Task: estimate the vdW-DF-C09 result for Pb4SSe2Te in R3m, no. 160.
Answer: formation enthalpy -0.59 eV per atom

In the lab, AgAlSe2 (I-42d) shows a band gap of 2.55 eV.
Q: What does HSE06 hybrid DFT give for AgAlSe2 in R-3m, no. 166?
A: The theoretical E_gap is 1.82 eV.

Q: What does DFT (PBEsol) give for L12 TaCo3 ((111)-plane biaxial strain: +2.4%, cell clamped out of plane)?
A: The DOS within ~0.2 eV of E_F is 1.072 states/eV per atom, the mean magnitude of the group velocity on the Fermi surface is 2.366 10⁵ m/s, the strain energy is 26.25 meV atom⁻¹ and the average in-plane stress (tensile positive) is 14.15 GPa.

Q: What does DFT (PBEsol) give for TaNbRu3Co3 in P4mm (remark: doubtful: the average over energy may be far from the value at the Fermi level itself, and can even change the other way)?
A: The DOS within ~0.2 eV of E_F is 1.079 states/eV per atom.

Task: estimate the DFT (PBEsol) result for Na4GaBr5 in I4/m, no. 87.
Answer: static k value 11.4

In experiments on unstrained PtTe (R-3m), the volume is 22.65 Å³/atom (diffraction).
Q: What does optB88-vdW give for PtTe in R-3m, no. 166 (biaxially strained by +0.8% in the (0001) plane)?
A: The cell volume per atom is 24.7 Å³/atom.

Q: What does DFT (PBEsol) give for CdHg2Zn3Se6 in Pmm2, no. 25?
A: The softest optical mode frequency at q = 0 (negative if unstable) is 20.44 cm⁻¹, the orientation-averaged phonon thermal conductivity at room temperature is 1.609 W m⁻¹ K⁻¹ and the lattice thermal conductivity (κ_xx + κ_yy + κ_zz)/3 at room temperature with one isotope per element is 1.629 W m⁻¹ K⁻¹.

Task: estimate the HISS result for Cd2AsI in I-42d, no. 122.
Answer: conduction-band effective mass 0.13 m₀